Calculated properties

rev-vdW-DF2 run on TaSn₂Se₆ (space group P3̄m1, no. 164) (remark: doubtful: it includes the strain energy of another functional's geometry) finished: energy of formation = -0.44 eV per atom
HSE06 run on ordered MoS₁.₅Te₀.₂₅Se₀.₂₅, 2D sheet, +3% equibiaxial in-plane strain (remark: doubtful) finished: ionization potential = 6.29 eV
MACE-MPA-0 (machine-learned potential) run on CuPt-ordered In₀.₅Ga₀.₅As (space group R3m, no. 160), +2% (0001) biaxial strain, out-of-plane dimension fixed finished: energy relative to the unstrained cell = 8.007 meV/atom, mean in-plane stress, positive in tension = 2.289 GPa
PBE run on LaTiO₃ (space group P3̄m1, no. 164), at a pressure of 5 GPa finished: largest spin moment on one atom = 0.879 μB [experiment: LaTiO3 (orthorhombic perovskite, GdFeO3-type, Pnma) at ambient pressure: ordered moment 0.57 μB (for Ti, neutron powder diffraction)]
HSE06 run on gray As (remark: doubtful: the step to a band edge, which was taken from another method's bands, may not hold here) finished: calculated band gap = 0.00 eV [experiment: As (amorphous): band gap 1.18 eV (300 K)]
PBE run on anatase-type SnO2 (space group I41/amd) finished: energy relative to the P6222 structure = -328.8 meV/atom
PBE+D3(BJ) run on MoReS2Se2 (space group P-6m2) finished: volume = 18.7 Å³ per atom
PBE run on B2 NbRu (space group Pm3̄m, no. 221) finished: volume = 16.1 Å³ per atom [experiment: volume 16.14 Å³/atom (diffraction)]